| Formula | Symmetry | System | Functional | Result | observed |
|---|---|---|---|---|---|
| monoclinic RaTaNbSe4 | #6 | - | hybrid DFT (HSE06) | calculated least direct gap 0.24 eV; density 7.36 g/cm³; energy above competing phases 81 meV/atom | - |
| HfSn2S4 | C2/m | - | r2SCAN+rVV10 | density 4.81 g/cm³; energy above competing phases 33 meV/atom; cohesive energy 4.75 eV/atom | - |
| Sn3Ge | Pna21 | temperature: 300, bands: hse06, doping: 20 | Boltzmann transport at a constant relaxation time (r2SCAN's bands fitted to HSE06's, with spin-orbit coupling) | Seebeck coefficient with 10²⁰ holes per cm³ at 300 K from the bands alone 62 μV/K; conductivity mass with 10²⁰ holes per cm³ at 300 K 0.44 mₑ; complexity factor with 10²⁰ holes per cm³ at 300 K 1.1 | - |
| cubic LiCu | #221 | - | r2SCAN, for the best-conducting or the mean polarisation | energy of the lowest plasmon for the best-conducting or the mean polarisation 7.57 eV | - |
| monoclinic Cu5MgGe2O8 | #12 | - | DFT (r2SCAN) | formation energy -1.34 eV/atom | - |
| PdSnTe | P213 | - | r2SCAN+rVV10 | calculated band gap 0.00 eV | - |
| KBa3Hf2Nb2O12 | P4/mmm | - | r2SCAN+rVV10 | shear modulus 111 GPa; Young's modulus 278 GPa | - |
| Ti3TaS6 | R-3 | - | anisotropic Eliashberg theory in r2SCAN | superconducting temperature by anisotropic Eliashberg theory in r2SCAN 7.7 K | - |
| MnAl2CrN4 | I-4 | - | DFT (r2SCAN) | shear modulus 88 GPa; Young's modulus 228 GPa | - |
| KGeB3 | R-3m | - | DFT (r2SCAN) | formation energy -0.09 eV/atom | - |
| monoclinic YCF | #12 | spin-orbit: if heavy | DFT (r2SCAN) | phonon-limited resistivity at 300 K along the best direction in r2SCAN, with any correction for spin-orbit coupling 12.60 μΩ cm; ratio of the highest to the lowest resistivity by direction in r2SCAN, with any correction for spin-orbit coupling 81.34; phonon-limited resistivity at 77 K by Ziman's formula in r2SCAN, with any correction for spin-orbit coupling 4.44 μΩ cm; rise of the phonon-limited resistivity with temperature at 300 K in r2SCAN, with any correction for spin-orbit coupling 0.381 % per K; Drude lifetime of the electrons at 300 K in r2SCAN, with any correction for spin-orbit coupling 9.0 fs; plasma energy in r2SCAN 4.34 eV | - |
| Sn3As2 | R-3m | - | phonons alone in r2SCAN, at 300 K | mean free path of electrons at 300 K in r2SCAN 7.9 nm | - |
| monoclinic CdZnSb2 | #14 | - | hybrid DFT (HSE06) | calculated band gap 0.46 eV | - |
| La2Pd11Ga3Th4O10 | Cmce | - | r2SCAN, with independent particles | film's extinction coefficient k at 193 nm 1.04; film's refractive index n at 193 nm 2.12 | - |
| hexagonal ZrNbB4 | #191 | - | phonons alone in r2SCAN, at 300 K | mean free path of electrons at 300 K in r2SCAN 14.9 nm | - |
| orthorhombic Ta3W4Si14 | #21 | no spin | r2SCAN+rVV10 | volume 13.7 Å³/atom | - |
| trigonal Mg2ZnSbAs | #156 | temperature: 300, bands: hse06, carriers: electrons, doping: 19 | perturbation theory (r2SCAN) | electronic permittivity, as AMSET was given it 12.6 | - |
| CsCl-type IrAl | - | - | DFT (r2SCAN) | calculated band gap 0.00 eV | - |
| hexagonal Ca2Si | #194 | - | HSE06+D3 | formation energy 0.01 eV/atom | Ca2Si (Pnma): formation enthalpy = -168 kJ/mol (powder, 298 K, Knudsen effusion mass spectrometry and microbalance) |
| orthorhombic Na3HTe | #62 | - | DFT (r2SCAN) | bulk modulus 21 GPa | - |
| hexagonal Na2In3Ge3(11-21) surface | #185 | - | DFT (r2SCAN) | surface energy 0.58 J/m2 | - |
| orthorhombic Ga5P3Se3(100) surface | #26 | - | r2SCAN+rVV10 | surface energy 0.72 J/m2 | - |
| monoclinic CuGeSiP3 | #8 | - | hybrid DFT (HSE06) | calculated least direct gap 0.42 eV; density 3.83 g/cm³; energy above competing phases 8 meV/atom | - |
| tetragonal CuBe2AlTe4 | #121 | - | r2SCAN+rVV10 | volume 24.8 Å³/atom | - |
| LaGd4Y3O8Te2F4 | Amm2 | - | hybrid DFT (HSE06) | calculated band gap 2.13 eV | - |
| monoclinic Se2S | #14 | - | hybrid DFT (HSE06) | calculated band gap 2.36 eV | - |
| monoclinic RbMoBr4 | #14 | - | DFT (r2SCAN) | volume 33.0 Å³/atom | - |
| TiP-type HfAs | P63/mmc | spin-orbit: if heavy | the Boltzmann equation for a metal (on r2SCAN's electron-phonon coupling, with PBEsol's spin-orbit correction) | phonon-limited resistivity at 300 K in r2SCAN, with any correction for spin-orbit coupling 46.92 μΩ cm; phonon-limited resistivity at 300 K along the best direction in r2SCAN, with any correction for spin-orbit coupling 39.80 μΩ cm; ratio of the highest to the lowest resistivity by direction in r2SCAN, with any correction for spin-orbit coupling 1.84; mean free path of electrons at 300 K in r2SCAN, with any correction for spin-orbit coupling 7.6 nm; Drude lifetime of the electrons at 300 K 14.9 fs; resistivity at 300 K of a square wire 8 nm wide in r2SCAN, with any correction for spin-orbit coupling 64.9 μΩ cm | - |
| Nd2BeO4 | Pna21 | - | DFT (r2SCAN) | shear modulus 69 GPa; Young's modulus 176 GPa | - |
| orthorhombic Zn4Sn3O10 | #31 | - | a fit to the RPA's screening (on r2SCAN's bands) | inverse range of the screening 1.40 Å⁻¹ | - |
| CsLi11B2P2(PO4)4 | Imm2 | (010) surface | r2SCAN+rVV10 | surface energy 0.07 J/m2 | - |
| tetragonal InSn | #109 | - | DFT (r2SCAN) | ratio of the second-greatest to the greatest of the three principal plasma energies 1; share of sunlight that a flat surface absorbs 14 %; transmittance of daylight through a film 10 nm thick 11 %; plasmonic quality −ε1/ε2 at 633 nm 1.57; reflectance at 633 nm 85 %; contrast of the reflectance between polarisations at 633 nm 0 points | - |